## sodium bismuth disulfide in R3̄m, (112̄0) surface plane, t_film = 8.1 Å
optB88-vdW results
surface energy γ: 0.63 J m-2

## AuCuSn2 in Imm2
PBE results
lattice constant a: 4.348 angstrom
lattice parameter b: 10.70 angstrom
c lattice constant: 7.437 angstrom
crystallographic density D_x: 9.563 g/cc
average nearest-neighbor distance: 2.690 angstrom
minimum nearest-neighbour distance: 2.518 angstrom

## lithium nitride hydride in C2/c, O_N center, on 1 of 4 sublattice sites
PBE results
remark: doubtful: it includes the strain energy of another functional's geometry
substitutional energy: -2.46 eV

## WMoSe₄ in P6̄m2, substitutional vanadium on the W site, on 1 of 4 sublattice sites
vdW-DF-cx results
remark: doubtful: it includes the strain energy of another functional's geometry
substitutional energy: -0.44 eV

## tetragonal strontium hafnium oxide in I4/mcm, (100) surface plane, t_film = 5.7 Å
HSE06@PBE results
theoretical smallest direct gap: 5.244 eV
experiment: SrHfO3 (Pnma): band gap = 6.1 eV (film, spectroscopic ellipsometry)

## silicon(IV) oxide in P6₃22
r²SCAN results
formation enthalpy: -3.01 eV/atom
experiment: SiO2 (amorphous, vitreous): formation enthalpy = -903.49 kJ/mol (298 K)

## CuPt-ordered In₂PAs in R3m, (112̄0) surface plane, t_film = 6.3 Å
PBE0@PBE results
theoretical E_g: 1.67 eV

## rhombohedral Bi in R-3m, (11-20) surface, 9.2 Å film
PBE results
surface energy γ: 0.30 J m-2
experiment: Bi (phase not stated): mean surface energy = 0.501 J/m² (509 to 518 K)

## lutetium nickel borocarbide in I4/mmm, (100) surface plane, t_film = 5.1 Å
PBEsol results
mean density of states in a window of roughly ±0.2 eV centred on E_F: 0.521 states/eV per atom

## MgAg in Pm3̄m
LDA results
formation enthalpy: -0.27 eV/atom
experiment: formation enthalpy = -37.6 kJ/mol (B2)

## MgZn₃O₄ in P3m1, (112̄0) surface plane, t_film = 4.9 Å
PBE results
surface energy γ: 1.02 J m-2

## orthorhombic calcium dichloride in Pnnm
HSE06@PBE results
theoretical smallest direct gap: 7.140 eV
experiment: band gap = 10.5 eV (single crystal, XPS and quantum yield)